{"compound": "InGa2AlSb4", "space_group": "Ama2", "method": "LDA", "volume [Å³/atom]": 29.2}
{"compound": "IrSn2", "space_group": "Fm-3m", "method": "BLYP", "volume [Å³/atom]": 23.8, "experimental value": "volume = 21.22 Å³/atom (diffraction)"}
{"compound": "PrAgAl3", "space_group": "I4mm", "system": "-0.75% biaxial strain in the (100) plane", "method": "r²SCAN", "volume [Å³/atom]": 20.5}
{"compound": "CaCuO2", "space_group": "Cmmm", "system": "+1% uniaxial strain along [001]", "method": "HSE06", "volume [Å³/atom]": 11.9}
{"compound": "orthorhombic C2N2Te2", "space_group": "P2_12_12_1", "method": "PET-OMAD-S+D3(BJ) (machine-learned potential)", "volume [Å³/atom]": 21.5}
{"compound": "SnGe3", "space_group": "R3m", "system": "at 1.5 GPa", "method": "r²SCAN", "volume [Å³/atom]": 25.2}
{"compound": "monoclinic HfNb2TiO8", "space_group": "P2/m", "method": "PBEsol", "remark": "doubtful", "volume [Å³/atom]": 11.6}
{"compound": "monoclinic LaZnSi2", "space_group": "P2_1/m", "system": "+0.75% uniaxial strain along [100]", "method": "BEEF-vdW", "volume [Å³/atom]": 20.3}
{"compound": "RbKP6", "space_group": "I422", "method": "PBEsol", "volume [Å³/atom]": 30.5}
{"compound": "trigonal PdCu2Te6", "space_group": "P-31m", "system": "+0.5% biaxial strain in the (0001) plane", "method": "MACE-MPA-0 (machine-learned potential)", "volume [Å³/atom]": 24.4}
{"compound": "orthorhombic LaMnRuP2", "space_group": "F222", "method": "MACE-MPA-0 (machine-learned potential)", "volume [Å³/atom]": 16.6}
{"compound": "tetragonal PuOF", "space_group": "P4/nmm", "method": "r²SCAN", "volume [Å³/atom]": 15.0}
{"compound": "hexagonal Pb3Si3N8", "space_group": "P-6", "system": "-0.8% biaxial strain in the (0001) plane", "method": "HSE06", "volume [Å³/atom]": 13.5}
{"compound": "rhombohedral TaMoS2Te2", "space_group": "R3m", "method": "r²SCAN+D3(BJ)", "volume [Å³/atom]": 22.4}
{"compound": "ErZn5", "space_group": "P6/mmm", "method": "r²SCAN", "volume [Å³/atom]": 16.5, "experimental value": "volume = 17.54 Å³/atom (diffraction)"}
{"compound": "SrCaLa4O8", "space_group": "Amm2", "method": "SevenNet-l3i5 (machine-learned potential)", "volume [Å³/atom]": 17.2}